Q: What does PET-MAD-S 1.6 (machine-learned potential) give for InAlAsBi [#25]?
A: The volume is 30.0 Å^3/atom.

Q: What does DFT-PBE give for a two-dimensional (2D) nanosheet of HgGeTe<sub>2</sub> (remark: doubtful)?
A: The E<sub>vac</sub> − E<sub>F</sub> is 4.95 eV.

Task: estimate the r2SCAN+rVV10 result for BeSO4 [F-43m].
Answer: heat of formation -1.94 eV atom⁻¹
In the lab, BeSO4 (α, I-4) shows a formation enthalpy of -2.0818 eV/atom (298 K).

Q: What does optB88-vdW give for GeTe [#194]?
A: The volume is 29.0 Å^3/atom.
Experiment gives GeTe (Fm-3m) a volume of 27.27 Å³/atom (diffraction).

Q: What does LDA (VWN) give for Eu<sub>2</sub>CdZn [#123] (under 3 GPa)?
A: The magnetic moment is 3.49 μB per atom.

Task: estimate the WC result for NbTiSi4 [C2/m] (-0.75% biaxial strain in the (001) plane).
Answer: DOS within ~0.4 eV of E<sub>F</sub> 0.398 states/eV per atom

Task: estimate the DFT-PBEsol result for a two-dimensional (2D) nanosheet of TaWS<sub>4</sub> (uniaxial strain of -1.5% in the sheet plane, transverse to the shortest primitive vector).
Answer: resulting in-plane strain in the transverse direction 0.404 %

Q: What does PBE0@PBE give for Ga<sub>3</sub>Al<sub>5</sub>As<sub>8</sub> [#156] (+2.4% (11-20) biaxial strain, out-of-plane dimension fixed)?
A: The calculated smallest direct gap is 1.982 eV.

Q: What does PET-OMat-S+D3(BJ) (machine-learned potential) give for In<sub>5</sub>BN<sub>6</sub> [#157]?
A: The heat of formation is -0.11 eV atom⁻¹.

Task: estimate the CHGNet 0.3.0 (machine-learned potential) result for wurtzite InAs [P63mc].
Answer: K<sub>0</sub> 33 GPa
Experiment gives InAs (F-43m) a bulk modulus of 61 GPa.

Q: What does SevenNet-0 (machine-learned potential) give for HfW<sub>2</sub>TiSi<sub>4</sub> [#6] (biaxially strained by +1% in the (001) plane)?
A: The strain energy per atom is 0.859 meV atom⁻¹ and the average in-plane normal stress (+ tensile, − compressive) is 0.954 GPa.

Q: What does PET-MAD-S 1.6 (machine-learned potential) give for Au<sub>2</sub>S [#224]?
A: The wavenumber of the lowest-lying optical phonon at the Brillouin zone centre (negative if imaginary) is 18.55 cm^-1.

Task: estimate the PET-OMat-S (machine-learned potential) result for La2CrFeO6 [Fm-3m] (remark: not the ground state).
Answer: VRH shear modulus G 87.15 GPa, Young's modulus E in the Hill approximation 165.4 GPa, c<sub>11</sub> 192.5 GPa, c<sub>12</sub> -21.27 GPa, c<sub>44</sub> 76.00 GPa and VRH Poisson's ratio -0.051

Task: estimate the DFT-PBE result for matlockite-type BaFCl [P4/nmm] (+2.4% biaxial strain in the (001) plane) (remark: without LO-TO splitting).
Answer: ω<sub>max</sub>(Γ) 261 cm^-1

Task: estimate the DFT-PBE result for Al<sub>2</sub>AsSb [#8] (Cm atomic arrangement with 61% mixed pairs).
Answer: cell length a 21.93 Å, b 4.228 Å, cell parameter along the c axis 7.322 Å, crystal density 3.902 g cm⁻³, nearest-neighbor distance averaged over all atoms 2.541 Å and lattice angle β of the conventional cell 109.5 °

Task: estimate the DFT-PBEsol result for CsLuHf2O6 [Pmm2].
Answer: volume 14.7 Å^3/atom